Simulation summary

Sc<sub>2</sub>SbBi (space group P6<sub>3</sub>/mmc, No. 194), at 4 gigapascals | HSE | volume: 25.0 Å³ per atom
GaIn<sub>3</sub>N<sub>4</sub> (space group P-43m, No. 215) | HISS | volume: 14.0 Å³ per atom
Cu<sub>2</sub>Ni<sub>3</sub> (space group R-3m, No. 166), at 8 gigapascals | EAM (force field) | volume: 10.8 Å³ per atom
TaNbPt2 (space group C2/m), +1.6% biaxial strain in the (001) plane | r²SCAN | volume: 16.5 Å³ per atom
Cd<sub>4</sub>CsP<sub>3</sub> (space group P4/mmm, No. 123) | GGA-PBEsol | volume: 25.2 Å³ per atom
Cd<sub>5</sub>SSe<sub>4</sub> (space group R3m, No. 160) | Stillinger-Weber (force field) | volume: 27.1 Å³ per atom
InScLa<sub>2</sub>N<sub>4</sub> (space group P4/mmm, No. 123) | r²SCAN | volume: 15.7 Å³ per atom
15R-carborundum | MEAM (force field) | volume: 10.4 Å³ per atom [lab value: SiC (P3m1): volume = 10.34 Å³/atom (diffraction)]
Mn<sub>2</sub>OSe (space group P3m1, No. 156), at 1 gigapascals | LDA | volume: 12.4 Å³ per atom
A15 Nb<sub>3</sub>Te | vdW-DF3-opt1 | volume: 18.1 Å³ per atom
MgZnSe2 (space group Pmn21) | LDA | volume: 24.1 Å³ per atom
In<sub>4</sub>As<sub>3</sub>Sb (space group P3m1, No. 156) | PBEsol+D3(BJ) | volume: 28.9 Å³ per atom